DFT results

When InSiP (R3m) is calculated with DFT (PBEsol), the Voigt–Reuss–Hill shear modulus is 39.38 GPa, the Hill-averaged Young's modulus is 99.96 GPa, the C11 is 126.2 GPa, the C12 is 46.79 GPa and the C13 is 36.68 GPa.
We ran vdW-DF3-opt1 on Au2In (Cmcm, orthorhombic) and found that its mean atomic volume is 19.6 Å³/atom.
When zinc-blende gallium phosphide is calculated with GFN1-xTB (tight binding), the mean atomic volume is 22.5 Å³/atom. As measured, it has a volume of 20.24 Å³/atom (diffraction).
When Mo2PtPd3 (Pmm2, orthorhombic) is calculated with DFT (r2SCAN), the density of states N(E) averaged over approximately E_F ± 0.2 eV is 0.642 states/eV per atom.